[N12] WAl4 [No. 8]: density of states within about 0.4 eV of the Fermi level = 0.328 states/eV per atom
[HSE06 hybrid DFT] Hf5Zn3 (110) surface [No. 123], film 9.0 angstroms in thickness (remark: doubtful: it includes the strain energy of another functional's geometry): surface energy = 2.03 J/m2
[r2SCAN meta-GGA] Y3Sn7 (010) surface [No. 65], film 13.1 angstroms in thickness: surface energy = 1.08 J/m2
[DFT (PBEsol)] 3C-silver, Ir_Ag defect, 1 out of 27 (remark: doubtful): density of states within about 0.4 eV of the Fermi level = 0.263 states/eV per atom
[rVV10] WMoS4 [No. 8], Nb_Mo defect (site 1 of 2), 1 out of 6 (remark: doubtful): theoretical widest gap near the Fermi level = 0.333 eV [experiment: undoped WMoS4 (alloy, P63/mmc): band gap 1.4 eV (photoluminescence at ambient conditions)]
[HSE06 hybrid DFT] Na2PtS2 (100) surface [No. 36], film 3.6 angstroms in thickness: theoretical band gap = 1.89 eV
[PET-OMat-S (machine-learned potential)] Mn2FeCoN4 [No. 82], Cu_Co defect, 1 out of 4: substitution energy = 1.00 eV
[r2SCAN meta-GGA] Zr2TiIn [No. 123], Nb_Zr defect, 1 out of 16: density of states within about 0.4 eV of the Fermi level = 1.054 states/eV per atom
[TM] YSc2In3N6 [Pmmm], P substituting for N (next to 2 In and 4 Sc), 1 in 12: theoretical gap between filled and empty levels = 0.000 eV
[r2SCAN-L] CoNi2CuAl4 [No. 166], neutral Va_Cu defect, vs. pure elements, 32 atoms/cell (remark: doubtful: it includes the strain energy of another functional's geometry): formation energy = 0.05 eV
[HSE06 hybrid DFT] Ti3GeC [No. 63]: density of states within about 0.2 eV of the Fermi level = 0.467 states/eV per atom
[HSEsol] HfPt4S2Se8 [Cm], sheet, 2 layers: theoretical smallest direct gap = 1.178 eV
[HSE06 hybrid DFT] LiBa4Bi3O12 [Im-3m] (remark: doubtful): hole mass (harmonic mean over directions) = 1.542 m_e
[r2SCAN meta-GGA] CoPt3 [No. 47], Zn_Pt defect (next to 4 Co and 8 Pt), 16.7% Zn doping: density of states within about 0.4 eV of the Fermi level = 0.798 states/eV per atom, spin polarisation near the Fermi level = -39.71 %, net spin moment of the cell = 5.211 μB, largest spin moment on one atom = 2.170 μB
[HSE06 hybrid DFT] Sr2Pd4CuGa3 [P-4m2] (remark: doubtful: it includes the strain energy of another functional's geometry): formation energy = -0.73 eV/atom
[DFT (PBEsol)] Co2Ni2Cu3 [R-3m]: magnetic moment = 0.62 μB/atom
[r2SCAN meta-GGA] Hf2TiGeO8 [No. 10], neutral F_i defect, simulation box of 24 atoms: net spin moment of the cell = 1 μB, largest spin moment on one atom = 0.344 μB
[PET-OMat-S (machine-learned potential)] NiIn2Te4 [No. 82], Pt_Ni defect, 1 out of 5: substitution energy = 0.03 eV
[DFT (PBEsol)] Mo3Pt2Cu3 [No. 115], Ga_Pt defect (next to 8 Cu and 4 Mo), 1 out of 8: density of states within about 0.4 eV of the Fermi level = 0.641 states/eV per atom
[DFT (PBEsol)] MoReS2Te2 [Imm2], (110) surface, 15.0 Å film: surface energy = 0.59 J/m2
[DFT-LDA] Cu2PSe4 (101) surface [No. 121], film 14.5 angstroms in thickness: work function = 5.38 eV
[r2SCAN-L] ScRu2P2 [No. 139]: density of states within about 0.2 eV of the Fermi level = 0.396 states/eV per atom
[WC] LaAu2Ag2 [I4/mmm], (100) surface, 6.0 Å film: work function = 3.31 eV
[MACE-MPA-0 (machine-learned potential)] SrSbAsO6 [P312], (11-20) surface, 5.1 Å film: surface energy = 0.86 J/m2